{"compound": "Pd7PbP2", "space_group": "I4/mmm, No. 139", "method": "r2SCAN meta-GGA", "atomic volume [Å³ per atom]": 16}
{"compound": "Te3Se4", "space_group": "C2/m, No. 12", "system": "at p = 4.5 GPa", "method": "r2SCAN+D3(BJ)", "atomic volume [Å³ per atom]": 26}
{"compound": "C2H3AuClN", "space_group": "P21/m", "system": "at 1.5 GPa", "method": "HSE06+D3(BJ)", "calculated minimum direct energy gap [eV]": 4.449}
{"compound": "FrKNaP", "space_group": "P-3m1, No. 164", "method": "DFT (PBEsol)", "remark": "doubtful: two programs disagree under PBEsol", "Poisson's ratio (Voigt–Reuss–Hill average)": 0.204}
{"compound": "coesite (silica)", "system": "(010) plane strained biaxially by +1.6%, remaining dimensions unchanged", "experiment": "unstrained SiO2 (amorphous): band gap 9.1 eV", "method": "HSE06 hybrid DFT", "calculated band gap Eg [eV]": 7.5}
{"compound": "C5H10N2O7P2", "space_group": "P-1, No. 2", "experiment": "volume 9.14 Å³/atom (298 K, diffraction)", "method": "HSE06+D3", "atomic volume [Å³ per atom]": 9}
{"compound": "BaSrAl4S4Se4", "space_group": "C222, No. 21", "method": "MACE-MPA-0 (machine-learned potential)", "E_form [eV/atom]": -1.4}
{"compound": "Ca8Co", "space_group": "Fm-3m, No. 225", "system": "uniaxially strained by -1.5% along [110]", "method": "r2SCAN+rVV10", "remark": "doubtful", "DOS within ~0.2 eV of EF [states/eV per atom]": 0.755}